Computed values

a (110)-oriented Sc3Te4 surface in C2/m (11.6 Å slab) was studied in LDA, where its density of states within about 0.2 eV of the Fermi level equals 0.535 states/eV per atom.
Within HSE06, an oxygen-for-fluorine substitution (OF) (next to 1 Hf and 1 Li) in CaF8HfLi2 in I-4 (1 out of 32) is found to have a calculated widest gap near the Fermi level of 4.148 eV, a calculated gap between filled and empty levels of 4.016 eV, a net spin moment of the cell of 1 μB and a largest spin moment on one atom of 0.831 μB.
Rb4STe in R-3m was studied in PBEsol, where its elastic constant C44 equals 7.41 GPa, its Poisson's ratio (Hill average) equals 0.319, its longitudinal speed of sound in a polycrystal equals 2.700 km/s, its transverse speed of sound in a polycrystal equals 1.393 km/s and its elastic Debye temperature equals 132.0 K.
Within SevenNet-l3i5 (machine-learned potential), a (010)-oriented CoFePt2 surface in Cm (8.0 Å slab) is found to have a surface energy of 2.12 J/m².
A 2D form of NbTe2 in P63/mmc (1 ML) was studied in r2SCAN+D3(BJ), where its density of states within about 0.2 eV of the Fermi level equals 0.737 states/eV per atom.
Within LDA, a tin-for-antimony substitution (SnSb) (site 1 of 2) in Ba3OSb2 in Pbam (1 out of 16) is found to have a calculated gap between filled and empty levels of 0.000 eV.
a (100)-oriented EuGe3Pt surface in I4mm (6.7 Å slab) was studied in PBEsol, where its mean distance to the nearest neighbour equals 2.588 Å, its distance between the film's outermost nuclei equals 4.738 Å and its shortest distance between two atoms equals 2.402 Å.
Within mBEEF, Pd3V in Pm-3m is found to have a density of states within about 0.4 eV of the Fermi level of 1.122 states/eV per atom, a spin polarisation near the Fermi level of 67.31 % and a largest spin moment on one atom of 1.932 μB.
Within optPBE-vdW, CaScSe2 in P4/mmm is found to have a density of states within about 0.2 eV of the Fermi level of 0.455 states/eV per atom and a mean Fermi velocity of 5.190 10⁵ m/s.
Ge substituting for Al in AgAlSSe in I212121 (1 in 8) was studied in HSE06 (remark: doubtful: it includes the strain energy of another functional's geometry), where its substitution energy equals 3.19 eV.
a (10-10)-oriented LaPd2Sb2Zr surface in P-3m1 (7.9 Å slab) was studied in r2SCAN+SOC, where its density of states within about 0.2 eV of the Fermi level equals 0.560 states/eV per atom.
Within SCAN, a (010)-oriented CdPb5S6 surface in C2/m (12.3 Å slab) is found to have an ionization energy of 4.77 eV.
a (110)-oriented Pd4RhY5 surface in P4/mmm (4.9 Å slab) was studied in r2SCAN, where its surface energy equals 1.07 J/m².
Au3BaIn3 in Pmmn was studied in PBEsol, where its density of states within about 0.4 eV of the Fermi level equals 0.393 states/eV per atom, its Poisson's ratio (Hill average) equals 0.349, its longitudinal speed of sound in a polycrystal equals 3.088 km/s, its transverse speed of sound in a polycrystal equals 1.486 km/s and its elastic Debye temperature equals 173.6 K.
a (010)-oriented Bi2O2S3Sr2 surface in C2/m (4.0 Å slab) was studied in r2SCAN, where its electron affinity equals 2.41 eV.
Zn substituting for Cu (10-fold site) in Ir2Cu3Al5 in C2/m (1 in 12) was studied in PET-OMAD-S (machine-learned potential), where its substitution energy equals 0.12 eV.
HfIr3 in Pm-3m was studied in OFR2, where its volume equals 15.1 Å³ per atom. When HfIr3 (Pm-3m) is measured, the volume is 15.23 Å³/atom (diffraction).
Within SOGGA, Cu3NiSi4Zr2 in P-4m2 is found to have a density of states within about 0.4 eV of the Fermi level of 0.243 states/eV per atom.
A neutral Sr vacancy (15-fold site) in Sr3Ga3Al2 in P21/m (32-atom cell) was studied in PBEsol, where its mean outward shift of the defect site's first shell of neighbours equals -0.051 Å and its largest shift of a host atom equals 1.527 Å.
Within PET-MAD-S 1.6 (machine-learned potential), a neutral gallium vacancy (VGa) (site 1 of 3) in Ga3La4Sn in Pmm2 (32-atom cell, chemical potentials of the pure elements) is found to have a formation energy of 2.08 eV.
YGaN2 in P3m1 was studied in PBEsol, where its formation energy equals -0.93 eV per atom.
A 2D form of In2S4Zn was studied in HSE06 (remark: doubtful), where its electron affinity equals 3.95 eV.
A phosphorus-for-selenium substitution (PSe) in CoSe in P-3m1 (1 out of 18) was studied in rVV10, where its density of states within about 0.4 eV of the Fermi level equals 1.046 states/eV per atom.
CdS2Se10Zn11 in P1 (near pair) was studied in Stillinger-Weber (force field), where its interaction energy of the pair (negative for attraction) equals 0.031 eV.